First-principles data

Within PET-OMAD-S+D3(BJ) (machine-learned potential), monoclinic InAlTe3 (indium aluminum telluride) (space group P21/m, #11) (remark: doubtful: it relaxed to a cell whose proportions differ from the given one's by over 8%) is found to have an average volume per atom of 30.7 Å³/atom.
Sc4AlC2Sb (space group P-6m2) was studied in PBEsol, where its average volume per atom equals 17.4 Å³/atom.
Within PBEsol, tetragonal Be4Na4As3P (space group I4mm, #107) is found to have a mean electronic dielectric constant ε∞ of 8.192 and a direction-averaged n(0) of 2.862.
hexagonal intermetallic Zr2Cu2GaAl (space group P-6m2, #187) was studied in PBEsol, where its minimum optical phonon frequency ω_min at the Γ point (imaginary modes negative) equals -110.2 cm-1.
tetragonal CaGeTe2 (space group P4/mmm, #123) was studied in PBEsol, where its Debye temperature (elastic) equals 248.7 K.
orthorhombic intermetallic Pt2Al (space group Cmc21, #36) (at the lattice parameters of Ni2Al) was studied in r2SCAN, where its DOS near EF (about ±0.2 eV) equals 0.370 states/eV per atom.
Ti2WB6 (space group R-3m) was studied in r2SCAN, where its average volume per atom equals 8.5 Å³/atom.
tetragonal ZrTi3Ge2 (zirconium titanium germanide) (space group I4mm, #107) was studied in PET-MAD-S 1.6 (machine-learned potential), where its E_f equals -0.71 eV/atom.
Within SCAN, tetragonal intermetallic CoAuNi (space group I4mm, #107) is found to have a net spin moment of 0.86 μ_B/atom.
In2Ga4SbP5 (space group Cm) was studied in AK13, where its reciprocal of the direction-averaged inverse hole effective mass equals 0.310 m0.
Within r2SCAN, tetragonal Al5P2AsN2 (space group I-4m2, #119) (at 6 gigapascals) (remark: without LO-TO splitting) is found to have a maximum zone-center phonon frequency (no LO-TO splitting) of 652 cm-1.
Within MACE-MPA-0 (machine-learned potential), rhombohedral intermetallic Ca2Pd3Al (space group R-3m, #166) (remark: without LO-TO splitting) is found to have a maximum zone-center phonon frequency (no LO-TO splitting) of 276 cm-1.
orthorhombic CdMgSSe (space group Pmm2, #25) ((010) in-plane biaxial strain of +1.6%) was studied in DD-RSH-CAM, where its calculated band gap equals 3.14 eV.
trigonal Ga2NAs (space group P3m1, #156) was studied in rSCAN (remark: doubtful: the cell isn't fully relaxed), where its average volume per atom equals 16.7 Å³/atom.
Within SCAN, BaAu2Ga (space group R-3m) is found to have an average volume per atom of 25.1 Å³/atom.
r-BN (space group R3m) (at 1.5 GPa) was studied in DD-r²SCANH, where its calculated band gap equals 6.23 eV. In the lab, BN (3-layer polytype, R3m) at ambient pressure shows an optical gap of 5.95 eV (8 K, micro-photoluminescence).
Within PET-OMAD-S (machine-learned potential), tetragonal intermetallic Pt2CdCu (space group P4mm, #99) is found to have an E_f of -0.10 eV/atom.
Within PBEsol, PdCu2In (space group P4/mmm) is found to have a (ρλ)_avg over directions of 8.819 10⁻¹⁶ Ω m², a ρ0λ within the basal plane of 8.620 10⁻¹⁶ Ω m², a (ρλ)_c of 9.246 10⁻¹⁶ Ω m², a VRH Poisson's ratio of 0.355, a speed of sound (longitudinal, polycrystalline) of 4.568 km s⁻¹ and an isotropic aggregate VS of 2.165 km s⁻¹.
tetragonal MgZnO2 (magnesium zinc oxide) (space group I41/amd, #141) (at 7.5 gigapascals) was studied in PET-OMAD-S (machine-learned potential), where its average lattice thermal conductivity at 300 K equals 17.19 W/m-K, its lattice contribution to the thermal conductivity normal to the c axis at 300 K equals 16.85 W/m-K, its c-axis lattice thermal conductivity at 300 K equals 17.87 W/m-K and its directionally averaged lattice thermal conductivity at 300 K without isotope scattering equals 17.49 W/m-K.
orthorhombic YSc2AlN4 (yttrium scandium aluminum nitride) (space group Pmmm, #47) was studied in HSEsol, where its calculated Eg (direct) equals 1.260 eV.
Within r2SCAN, monoclinic Mg3Te2S (space group Cc, #9) is found to have a CBM effective mass of 0.22 m0.
Within r²SCAN+SOC, HfZrZnGa (space group I-4m2) is found to have a DOS near EF (about ±0.2 eV) of 0.659 states/eV per atom and a mean carrier speed at the Fermi energy of 3.838 10⁵ m/s.
Within LAK, LaSF (space group R-3m) (remark: doubtful: it includes the strain energy of another functional's geometry) is found to have an E_f of -3.49 eV/atom.
Within AM05, CuGa3P2S2 (space group P-4m2) is found to have an E_f of -0.47 eV/atom.